According to PET-MAD-S 1.6 (machine-learned potential), LiLuCl₄ (I4₁/a) (remark: without LO-TO splitting) has a maximum zone-center phonon frequency (no LO-TO splitting) of 358 cm^-1.
At the PET-OMat-S (machine-learned potential) level, WMoIrRh (Pmmm) shows a volume of 15.0 Å^3/atom.
According to vdW-DF3-opt2, Ba₂TcSe₄ (I4/mmm) has a calculated band-gap energy of 0.00 eV.
At the rVV10 level, C13H12N2O2 (P-1) (+2.4% biaxial strain in the (001) plane) shows a strain energy per atom of 0.399 meV atom⁻¹ and a mean biaxial stress (tension positive) of 0.315 GPa.
According to BEEF-vdW, Zr2Al3Ni (R-3m) has a volume of 16.8 Å^3/atom.
At the rSCAN level, V₃NbAl₂N₂ (P3m1) shows a calculated band-gap energy of 0.00 eV.
At the DFT-PBEsol level, wurtzite CdO (P63mc) (started as Cmc21) shows an elastic constant C44 of 17.67 GPa, an energy relative to wurtzite of 0.000 meV atom⁻¹, a polycrystalline Poisson's ratio ν (Hill average) of 0.426, a longitudinal sound speed in the polycrystalline material of 4.352 km/s, a S-wave velocity of the polycrystalline material of 1.565 km/s and a Θ_D (elastic) of 208.8 K. In the lab, CdO (NaCl structure, Fm-3m) shows a Debye temperature of 255 K (diffraction, divalent-ion scattering factors, X-ray Debye-Waller factors).
According to r2SCAN+rVV10, C₂₄H₁₈N₆ (P-1) (P = 1 GPa) has a volume of 8.9 Å^3/atom. Measurements on C24H18N6 (P-1) at ambient pressure find a volume of 10.20 Å³/atom (298 K, diffraction).
At the DFT-HSE06 level, Ta2WMo5 (I4/mmm) shows a wavenumber of the lowest-lying optical phonon at the Brillouin zone centre (negative if imaginary) of 118.8 cm^-1.
According to DFT-HSE06, Lu₂GeSe (R-3m) (remark: without LO-TO splitting) has a maximum zone-center phonon frequency (no LO-TO splitting) of 203 cm^-1.
At the r2SCANh level, thortveitite-type scandium pyrosilicate (P = 2.5 GPa) shows a calculated band-gap energy of 6.05 eV.
According to DFT-r2SCAN, ScCuGe (P63/mmc) has an electronic density of states near the Fermi level (within about 0.2 eV) of 0.347 states/eV per atom.
According to r2SCAN+D3(BJ), CBrF3 (Cmc21) (on the lattice of CClF3) has a calculated minimum direct energy gap of 5.471 eV.
At the r2SCAN-L level, SrAsH (R3m) ((0001) plane strained biaxially by -0.75%) shows a harmonic average of the effective mass of holes over crystal directions of 0.304 m_e, a median of the energy distribution of optical transitions of 4.345 eV, a strain energy per atom of 0.710 meV atom⁻¹ and a mean biaxial stress (tension positive) of -0.578 GPa.
At the HISS+SOC level, Mg₂Cu₂BiSb (P-4m2) shows a volume of 20.7 Å^3/atom.
At the TASK level, Ba₃SrRh₂O₉ (P-3m1) (P = 6 GPa) shows a calculated band-gap energy of 0.00 eV.
According to DFT-PBEsol, SnGe₅ (P2₁/m) has a volume of 24.7 Å^3/atom.
According to rMS-RPBEl, PbSiGe₂ (Pmm2) has an electronic density of states near the Fermi level (within about 0.2 eV) of 0.080 states/eV per atom.
At the r2SCAN+rVV10 level, PdNi₃Au₃In₃ (P3m1) ((0001) plane strained biaxially by -0.8%) shows an electronic density of states near the Fermi level (within about 0.2 eV) of 0.489 states/eV per atom.
According to r2SCAN-L, MgLuCu2 (Fm-3m) has a calculated band-gap energy of 0.00 eV.
At the LAK level, Ta2VO6 (P42/mnm) (+2% biaxial strain in the (100) plane) (remark: not the ground state) shows a total magnetic moment per atom of 0.33 μB/atom.
At the r2SCAN+D3(BJ) level, C₄H₁₁NO₂S (Pmn2₁) (shear strain of +1.12% between the [100] and [001] directions) shows a conduction-band effective mass of 0.99 m_e.
At the BLYP level, LaTiNi₂Ge₂ (P-3m1) (remark: doubtful: it includes the strain energy of another functional's geometry) shows an E_f of -0.63 eV/atom.
According to sX-LDA, W2MoSe6 (P-6m2) (+0.75% biaxial strain in the (0001) plane) has a calculated minimum direct energy gap of 1.472 eV.
According to DFT-r2SCAN, ordered Ta₀.₅Nb₀.₅N (Cm) (P = 6 GPa) has a calculated band-gap energy of 0.00 eV.
At the DFT-HSE06 level, NiAgSn6 (P3) shows a calculated band-gap energy of 0.00 eV.
At the HSE06+D3 level, C₄Cl₆ (R-3m) (P = 4.5 GPa) shows a calculated minimum direct energy gap of 5.371 eV and a harmonic average of the effective mass of holes over crystal directions of 1.222 m_e.
At the RPA@r2SCAN level, VMoN2 (Pmm2) shows an E_f of -0.76 eV/atom.
At the RPA@r2SCAN level, Y₂ScInN (P4/mmm) shows an E_f of -1.15 eV/atom.
According to DFT-PBEsol, Rb₂AgCuTe₂ (P-6m2) (remark: without LO-TO splitting) has a maximum zone-center phonon frequency (no LO-TO splitting) of 175 cm^-1.
At the PBE0 level, F (elemental fluorine) (Fmmm) shows a calculated band-gap energy of 6.60 eV.
According to DFT-r2SCAN, CdGaAlSe₂TeS (P1) (remark: doubtful: it includes the strain energy of another functional's geometry) has an E_f of -0.79 eV/atom.